First-principles data

In₂Ge₂Te₇ (Fd3̄m, No. 227)
functional: MACE-MPA-0 (machine-learned potential)
elastic constant C11: 24.11 GPa
elastic constant C12: 42.73 GPa
elastic constant C44: -5.16 GPa

Ga₂AlB₂N₅ (Cm, No. 8)
functional: r²SCAN+D3(BJ)
remark: doubtful
hole mass (harmonic mean over directions): 0.811 m_e

BaAu₂P₄ (Immm, No. 71), at the lattice parameters of BaNi₂P₄
functional: r²SCAN+SOC
density of states within about 0.2 eV of the Fermi level: 0.321 states/eV per atom

KCdSbCl₆ (P312, No. 149)
functional: DFT-PBEsol
remark: doubtful
hole mass (harmonic mean over directions): 5.720 m_e

SrNiSeO₆ (P312, No. 149), at 4 GPa
functional: PET-MAD-S 1.6 (machine-learned potential)
volume: 11.9 Å³ per atom

BaMgAu2Ga (I-4m2)
functional: MS-PBEl
volume: 24.1 Å³ per atom

NbInO₂ (R3̄m, No. 166), at the lattice parameters of VInO₂
functional: DFT-PBEsol
calculated band gap: 0.00 eV

c-BN
functional: DD-r²SCANH
calculated band gap: 6.71 eV
experiment: band gap = 6.0 eV (cubic, uncertainty 0.5 eV, X-ray emission spectra)

Zn2TiGeO6 (R3)
functional: rigid-ion Morse (force field)
volume: 9.8 Å³ per atom

HfZrTi2As2 (I4mm)
functional: MACE-MPA-0 (machine-learned potential)
bulk modulus: 160 GPa

Pb₃CdS₄ (R3̄m, No. 166)
functional: DFT-PBEsol
bulk modulus: 65 GPa

ZrTiV10 (C2/m)
functional: DFT-r2SCAN
energy of formation: 0.11 eV per atom

HfPt₂Se₅Te (P3m1, No. 156), -2.4% biaxial strain in (0001), no Poisson relaxation
functional: r²SCAN+D3(BJ)
lowest optical phonon at the zone centre (negative if imaginary): 22.87 cm⁻¹

Zn2SnSe4 (I-4)
functional: MACE-MPA-0 (machine-learned potential)
lowest optical phonon at the zone centre (negative if imaginary): 65.02 cm⁻¹

TiS₂ (Pa3̄, No. 205)
functional: DFT-HSE06
volume: 17.7 Å³ per atom
experiment: TiS2 (C2/m): volume = 39.12 Å³/atom (diffraction)

CaAuZn₂Si (I4mm, No. 107), under uniaxial strain of -1.2% in the [100] direction
functional: DFT-PBEsol
volume: 18.2 Å³ per atom

CuSi (Immm, No. 71), at 2.5 GPa
functional: r²SCAN+rVV10
volume: 13.4 Å³ per atom

CdSnAsSb (R3m, No. 160)
functional: PET-OMat-S (machine-learned potential)
elastic constant C44: 9.80 GPa
Poisson's ratio (Hill average): 0.320
longitudinal speed of sound in a polycrystal: 3.249 km/s
transverse speed of sound in a polycrystal: 1.671 km/s
elastic Debye temperature: 173.8 K

RuAl2 (Fddd), -0.5% biaxial strain in the (100) plane
functional: MACE-MPA-0 (machine-learned potential)
energy relative to the unstrained cell: 0.831 meV/atom
mean in-plane stress, positive in tension: -1.942 GPa

Pt7Ag (Fm-3m)
functional: DFT-HSE06
remark: doubtful: it includes the strain energy of another functional's geometry
energy of formation: -0.03 eV per atom

Zn₃Se₂Te (P3m1, No. 156)
functional: Stillinger-Weber (force field)
lowest optical phonon at the zone centre (negative if imaginary): 61.53 cm⁻¹

Ca₃LaY₃O₉ (R3, No. 146)
functional: r²SCAN+D3(BJ)-ATM
remark: doubtful
hole mass (harmonic mean over directions): 2.301 m_e

Zr₂VCrGe₂ (Immm, No. 71)
functional: r²SCAN+rVV10
remark: doubtful
net moment: 0.10 μB per atom

AlCd (P6̄m2, No. 187), (1,1) superlattice
functional: WC
density of states within about 0.4 eV of the Fermi level: 0.405 states/eV per atom